We ran r2SCAN meta-GGA on the Cr-Zn compound CrZn3 (space group #139) (spins alternating (110) planes) and found that its average DOS within approximately ±0.4 eV of the Fermi level is 0.435 states/eV per atom, its maximum local spin moment is 3.499 μ_B and its energy difference ΔE relative to the ferromagnetically initialised solution is 22.01 meV per Cr atom.
We ran GLLB-SC on HfOSe (space group #129) and found that its calculated band-gap energy is 1.73 eV.
We ran DFT (PBEsol) on chalcopyrite silver aluminum selenide (+1% uniaxial strain along [001], other dimensions held) and found that its threshold energy for strong absorption (10 per micrometer) is 2.626 eV, its reflectance (589 nm) is 26.27 %, its refractive index n (λ = 589 nm) is 3.084, its extinction coefficient at 589 nm is 0.229, its refractive index n (λ = 193 nm) is 2.003 and its extinction coefficient at 193 nm is 2.069. Experiment gives unstrained AgAlSe2 (chalcopyrite, I-42d) a refractive index of 2.47.
We ran SevenNet-l3i5 (machine-learned potential) on Sc8Pt4Cu2ZnCd (space group #10) and found that its volume is 18.3 A^3/atom.
When Ti3Pt4Bi4 (space group I-42m) (+1% biaxial strain in the (100) plane) is calculated with DFT (PBEsol), the E_strain is 1.656 meV/atom and the average in-plane stress (tensile positive) is 1.232 GPa.
When C7H5As (space group #7) is calculated with HSE06+D3, the volume is 13.0 A^3/atom.
When BaSrB2F10 (space group #44) is calculated with HSE06 hybrid DFT, the calculated minimum direct energy gap is 9.143 eV.
We ran r2SCAN meta-GGA on Al6N3P2As (space group #25) (at 4 GPa) and found that its volume is 12.0 A^3/atom.
We ran DFT (PBEsol) on the manganese carbide Mn8C (space group #225) (remark: doubtful) and found that its formation energy per atom is -0.06 eV atom⁻¹.
When the zirconium tin platinum sulfide ZrSnPtS6 (space group #156) is calculated with DFT-LDA (remark: doubtful: it includes the strain energy of another functional's geometry), the formation energy per atom is -0.91 eV atom⁻¹.
We ran DFT (PBEsol) on Hf3NbCN2 (space group Imm2) and found that its formation energy per atom is -1.30 eV atom⁻¹.
When C10H6O6 (space group #15) (at 1.5 GPa) is calculated with SOGGA11, the CBM effective mass is 3.44 m₀.
We ran DFT (PBEsol) on the cadmium magnesium sulfide Cd4MgS5 (space group #119) and found that its elastic Debye temperature θD is 233.2 K.
We ran MS1 on the rubidium iron fluoride RbFeF6 (space group #148) and found that its directionally averaged hole effective mass (harmonic mean) is 4.714 m₀ and its maximum local spin moment is 2.360 μ_B.
When Sr4Te3S (space group #221) (-1% uniaxial strain along [001]) is calculated with DFT-LDA, the calculated minimum direct energy gap is 1.543 eV.
We ran DFT (PBEsol) on Sc4InC2Pb (space group #187) and found that its volume is 18.2 A^3/atom.
We ran DFT-LDA on an isolated sheet of tin indium bismuth telluride SnInBiTe4 (remark: doubtful) and found that its ionization potential (IP) is 5.33 eV.
When the Rh-Cu-Zn-Ga compound Rh4CuZnGa2 (space group #123) (P4/mmm order with 67% unlike pairs) is calculated with PBEsol+DMFT, the maximum dynamically screened moment of a d shell in the paramagnetic state is 0.091 μ_B, the max. d-shell μ_inst is 1.152 μ_B and the quasiparticle mass enhancement is 1.141.
When MnTe (space group P42/mnm) is calculated with DFT (PBEsol) (remark: not the ground state), the volume is 31.9 A^3/atom. As measured, MnTe (P63/mmc) has a volume of 25.70 Å³/atom (300 K, diffraction).
We ran r2SCAN meta-GGA on TiReCo4 (space group F-43m) and found that its average DOS within approximately ±0.2 eV of the Fermi level is 0.989 states/eV per atom and its maximum local spin moment is 1.733 μ_B.
We ran DFT (PBEsol) on the zirconium chromium aluminum nitride Zr4CrAlN2 (space group #187) (remark: doubtful) and found that its formation energy per atom is -0.90 eV atom⁻¹.
When the U-V compound UV2 (space group #227) (+3% uniaxial strain along [001]) is calculated with r2SCAN meta-GGA, the ρ is 11.64 g/cm^3, the nearest-neighbor distance averaged over all atoms is 2.695 Å, the shortest center-to-vertex distance in the U coordination polyhedron is 2.996 Å, the maximum first-shell U–neighbour separation r_max is 3.159 Å and the mean ε_trans is -0.910 %.
When the magnesium beryllium selenide MgBe3Se4 (space group #215) (-1.5% biaxial strain in the (001) plane) is calculated with HSE06 hybrid DFT, the volume is 18.9 A^3/atom.
We ran r2SCAN meta-GGA on the hafnium platinum silicide HfPtSi (space group #189) (on the lattice of TiPtSi) and found that its shear modulus (VRH average) is 125.8 GPa, its Young's modulus (Voigt–Reuss–Hill average) is 329.2 GPa, its elastic modulus C11 is 441.2 GPa, its elastic modulus C12 is 212.6 GPa, its elastic modulus C13 is 214.1 GPa and its elastic modulus C33 is 417.4 GPa.
When the cadmium zinc antimonide Cd2ZnSb2 (space group #156) is calculated with DFT (PBEsol), the lowest optical-branch frequency at the BZ center (negative for an imaginary mode) is 43.13 cm-1.
We ran TM on the iridium thallium bismuth oxide IrTl2BiO8 (space group #65) and found that its average DOS within approximately ±0.4 eV of the Fermi level is 0.240 states/eV per atom, its degree of spin polarisation around EF is 29.99 % and its maximum local spin moment is 0.901 μ_B.
We ran r2SCAN meta-GGA on the rubidium cobalt fluoride Rb2CoF4 (space group #139) (spins alternating (101) planes) and found that its magnetic moment is 0.00 μB/atom.
We ran optB86b-vdW on the Sc-Fe-Ag compound Sc5FeAg4 (space group #123) and found that its average DOS within approximately ±0.2 eV of the Fermi level is 0.883 states/eV per atom.
When the vanadium molybdenum germanide V2MoGe2 (space group #127) (-1% biaxial strain in the (110) plane) is calculated with HSEsol, the average DOS within approximately ±0.2 eV of the Fermi level is 0.519 states/eV per atom, the E_strain is 3.205 meV/atom and the average in-plane stress (tensile positive) is -3.848 GPa.
We ran DFT (PBEsol) on D03 Fe3Ge (spins ferromagnetic) and found that its formation energy per atom is -0.15 eV atom⁻¹.
When the calcium lead tin oxide Ca3PbSn2O9 (space group #164) is calculated with HSE06 hybrid DFT, the volume is 13.6 A^3/atom.
We ran SevenNet-0+D3(BJ) (machine-learned potential) on the barium strontium zirconium oxide BaSrZr2O6 (space group #38) (-1% biaxial strain in the (100) plane) and found that its volume is 14.7 A^3/atom.